r2SCAN meta-GGA predicts that zirconium tantalum tungsten boride (ZrTaWB₆) (P6₃/mmc) has a volume of 9 Å³/atom.

r²SCAN+U predicts that Fe7TiO12 (Cm) has a volume of 11 Å³/atom.

r2SCAN meta-GGA gives manganese tetraboride (MnB₄) (Pnnm) a volume of 7 Å³/atom. Experiment gives MnB4 (C2/m) a volume of 7.33 Å³/atom (diffraction).

r2SCAN meta-GGA gives GdTe (Fm-3m) a volume of 30 Å³/atom.

r2SCAN meta-GGA gives lanthanum tantalum oxide (LaTa₂O₆) (Fm-3m) a volume of 14 Å³/atom.

r2SCAN meta-GGA predicts that Pd3Pb2S2 (Pmmn) has a volume of 21 Å³/atom.

r2SCAN meta-GGA gives Lu5Ge3C (P63/mcm) a volume of 20 Å³/atom.

r²SCANh gives Sr2NbO3N (Cmc21) a volume of 15 Å³/atom.

DFT (PBE) predicts that TaLa₂N₃S (P4/nmm) has a volume of 17 Å³/atom.

r2SCAN meta-GGA gives lutetium hafnium tantalum oxide (LuHfTaO₆) (Cc) a volume of 12 Å³/atom.

r²SCAN+rVV10 gives Cs2NaCeI6 (Fm-3m) a volume of 47 Å³/atom.

r2SCAN meta-GGA gives Li3Yb3Sb2As (P-62m) a volume of 23 Å³/atom.

r2SCAN meta-GGA gives ScVF6 (Fm-3m) a volume of 15 Å³/atom.

r2SCAN meta-GGA predicts that potassium tribromide (KBr₃) (P4/mmm) has a volume of 39 Å³/atom.

r2SCAN meta-GGA predicts that zinc hydroxyfluoride (Zn(OH)F) (Pnma) has a volume of 9 Å³/atom. Experiment gives it a volume of 9.38 Å³/atom (diffraction).

DFT (PBE) gives potassium lead oxide (K₄PbO₄) (I-4) (NM calculation) a volume of 26 Å³/atom. Experimentally, K4PbO4 (P-1) has a volume of 20.79 Å³/atom (diffraction).

DFT (PBE) predicts that cesium tantalum telluride (Cs₃TaTe₄) (P-42₁c) has a volume of 51 Å³/atom.

r2SCAN meta-GGA predicts that vanadium chromium silicide (V₃CrSi₈) (C222) (NM calculation) has a volume of 12 Å³/atom.

r²SCAN+U gives rubidium vanadium fluoride (RbV₂F₆) (Fm-3m) a volume of 15 Å³/atom.

r²SCAN+U gives Mn₂O₅S (C2/m) a volume of 14 Å³/atom.

r2SCAN meta-GGA gives magnesium scandium selenide spinel a volume of 25 Å³/atom.

r2SCAN meta-GGA predicts that potassium iridium zinc phosphide (KIr₄ZnP₄) (I-4m2) has a volume of 19 Å³/atom.

r²SCANh gives lithium copper aluminum selenide (Li₄CuAlSe₄) (I222) a volume of 19 Å³/atom.

optB86b-vdW gives AgCNO (Cmcm) a volume of 15 Å³/atom.